Calculated properties

Task: estimate the SevenNet-l3i5 (machine-learned potential) result for cobalt hexafluorozirconate (CoZrF6) (space group R-3, No. 148) (remark: doubtful).
Answer: lowest zone-centre optic mode frequency (negative when imaginary) 15.34 1/cm

Q: What does N12 give for elpasolite Cs2NaLuBr6?
A: The Hill shear modulus is 8.61 GPa, the isotropic Young's modulus in the Voigt–Reuss–Hill (VRH) scheme is 21.79 GPa, the C11 is 31.05 GPa, the C12 is 7.70 GPa and the C44 is 7.01 GPa.

Task: estimate the DFT (LDA) result for ZrCoBi (space group F-43m) (+2% uniaxial strain along [110], other dimensions held).
Answer: strain-induced change in total energy 5.332 meV atom⁻¹ and uniaxial stress σ (positive in tension) 4.408 GPa

Q: What does DFT-HSE06 give for 4H-Ag (space group P63/mmc) (+2% biaxial strain in the (0001) plane, other dimensions held) (remark: without LO-TO splitting)?
A: The ω_max(Γ) is 140 1/cm.

Task: estimate the DFT-r2SCAN result for CaTlSbI4Br2 (space group C2, No. 5).
Answer: average of the 2 shortest interatomic distances from the I site 3.089 angstrom

Q: What does PET-OMAD-S+D3(BJ) (machine-learned potential) give for SrCaPCl (space group P3m1, No. 156) (remark: without LO-TO splitting)?
A: The ω_max(Γ) is 270 1/cm.

Task: estimate the DFT-PBEsol result for BiSbTe3 (space group P21/m, No. 11).
Answer: Hill shear modulus 10.96 GPa, isotropic Young's modulus in the Voigt–Reuss–Hill (VRH) scheme 28.38 GPa, ν_VRH 0.295, polycrystalline P-wave velocity 2.347 km s⁻¹ and aggregate shear-wave velocity VS 1.266 km s⁻¹

Task: estimate the DFT-PBEsol result for HfGa2 (space group Cmcm, No. 63).
Answer: density of electronic states g(E) within roughly 0.2 eV on either side of the Fermi level 0.528 states/eV per atom

Task: estimate the DFT-PBEsol result for Al2NP (space group P-4m2, No. 115) (uniaxial [100] strain of -2.4%, laterally clamped).
Answer: avg. NN distance rNN 2.037 angstrom, shortest Al–neighbor distance in the first coordination shell 1.951 angstrom and maximum distance from Al to its first-shell neighbors 1.970 angstrom

Task: estimate the DFT-r2SCAN result for ordered Hf2.5Ti0.5Sn (space group I4/mmm, No. 139).
Answer: density of electronic states g(E) within roughly 0.4 eV on either side of the Fermi level 1.003 states/eV per atom and Γ-point frequency of the computational cell's topmost phonon branch 180.5 1/cm

Task: estimate the DFT-PBEsol result for K2NiF4-type Sr2CrO4.
Answer: average volume per atom 12.6 Å^3/atom
Measurements on Sr2CrO4 (Pna21) find a volume of 14.80 Å³/atom (diffraction).

Task: estimate the DFT-r2SCAN result for Ti2MoZr6N3 (space group C2/m, No. 12) (remark: without LO-TO splitting).
Answer: ω_max(Γ) 687 1/cm

Q: What does r2SCANh give for Y2Sc2AlN5 (space group R3m, No. 160)?
A: The calculated minimum direct energy gap is 2.062 eV.

Task: estimate the DFT-r2SCAN result for ordered Sr0.5Ca0.5InSn4 (space group C2/m, No. 12).
Answer: compression modulus 40 GPa

Task: estimate the DFT-HSE06 result for RaAu2F6 (space group Immm, No. 71).
Answer: density of electronic states g(E) within roughly 0.2 eV on either side of the Fermi level 0.121 states/eV per atom

Q: What does DD-PBE0 give for Ba2LaNbO6 (space group R-3) (on the lattice of Ba2LaBiO6)?
A: The calculated minimum direct energy gap is 5.055 eV.